[HSE06+D3(BJ)] monoclinic VF4 in P21/c, (001)-layered antiferromagnetic order: magnetic moment per atom = 0.00 μ_B/atom
[DFT-r2SCAN] tetragonal Mn2PtPdNi2 in P4/mmm: magnetic moment per atom = 1.68 μ_B/atom
[DFT (LDA)] NpSn3 in P4/mmm, +0.5% biaxial strain in the (100) plane: magnetic moment per atom = 0.00 μ_B/atom
[WC] tetragonal Ti2Ir2CoCuAl2 in P-4m2, moments aligned in the same direction: magnetic moment per atom = 0.15 μ_B/atom
[HISS] monoclinic MnFe3B4 in C2/c: magnetic moment per atom = 1.26 μ_B/atom
[DFT-PBEsol] monoclinic Co4PdPt in Cm: magnetic moment per atom = 1.27 μ_B/atom
[DFT-PBEsol] rhombohedral FeCo4Ni2 in R3m, -1.5% equibiaxial strain in (0001): magnetic moment per atom = 1.41 μ_B/atom
[DFT-r2SCAN] Sr3Ru2O7 in I4/mmm: magnetic moment per atom = 0.34 μ_B/atom
[DFT (LDA)] tetragonal Lu2IrCo in P4/mmm (remark: doubtful: the smearing may have much effect on the result): magnetic moment per atom = 0.00 μ_B/atom
[r2SCAN-L] trigonal TaV2S4Se2 in P3m1: magnetic moment per atom = 0.28 μ_B/atom
[BEEF-vdW] orthorhombic CoGa2O6 in Pnnm, (001)-layered antiferromagnetic order: magnetic moment per atom = 0.00 μ_B/atom
[DFT-PBEsol] trigonal Ti3Co4Ag in P3m1: magnetic moment per atom = 0.63 μ_B/atom
[N12] orthorhombic VCu5 in Cmmm: magnetic moment per atom = 0.36 μ_B/atom
[DFT (LDA)] cubic BaFeO3 in Pm-3m, -1.2% uniaxial strain along [001]: magnetic moment per atom = 0.70 μ_B/atom [experimental value: unstrained BaFeO3 (cubic perovskite, Pm-3m): saturation moment per atom = 0.7 μB (powder, in a saturating field, magnetisation)]
[PBEsol+SOC] trigonal AcFeO6Br in P312: magnetic moment per atom = 0.22 μ_B/atom
[DFT-HSE06] V5Te4 in I4/m (remark: doubtful): magnetic moment per atom = 0.11 μ_B/atom